First-principles data

When unstrained CsPbF3 (Pm-3m) is measured, the volume is 21.77 Å³/atom (diffraction).
Q: What does PBEsol give for cubic perovskite CsPbF3 (-1.5% equibiaxial strain in (001))?
A: The volume is 21.7 Å³/atom.

Task: estimate the LDA result for a free-standing 2D crystal of TaNbMo2Se8 (+1.5% in-plane uniaxial strain perpendicular to the shortest lattice vector, other dimensions fixed).
Answer: density of electronic states g(E) within roughly 0.2 eV on either side of the Fermi level 0.601 states/eV per atom

Q: What does PBEsol give for Pb8SSe3Te4 in C2/m, no. 12?
A: The volume is 30.4 Å³/atom.

Q: What does PET-MAD-S 1.6 (machine-learned potential) give for NbWCO in Pmma?
A: The Hill shear modulus is 84.91 GPa, the E_VRH is 228.0 GPa, the ν_VRH is 0.342, the polycrystalline longitudinal elastic wave velocity v_l is 5.586 km/s, the polycrystalline transverse sound velocity is 2.735 km/s and the θ_D from elastic constants is 409.4 K.

Task: estimate the r2SCAN result for TiMoNi2Si2 in Pmc21, no. 26 (remark: doubtful: it includes the strain energy of another functional's geometry).
Answer: heat of formation -0.70 eV atom⁻¹

Task: estimate the PBE result for Al3SbAs2 in P3m1, no. 156 (-1.5% equibiaxial strain in (0001)).
Answer: strain perpendicular to the (0001) plane 0.754 %

Task: estimate the HSE06@PBE result for a free-standing 2D crystal of ZnSnCl6 (in the unit cell of ZnGeCl6).
Answer: CBM depth below vacuum 4.26 eV

Q: What does PBE+rVV10L give for ordered MnS0.5Se0.5 in P4mm, no. 99 (+1.5% equibiaxial strain in (001))?
A: The total magnetic moment per atom is 0.00 μB/atom.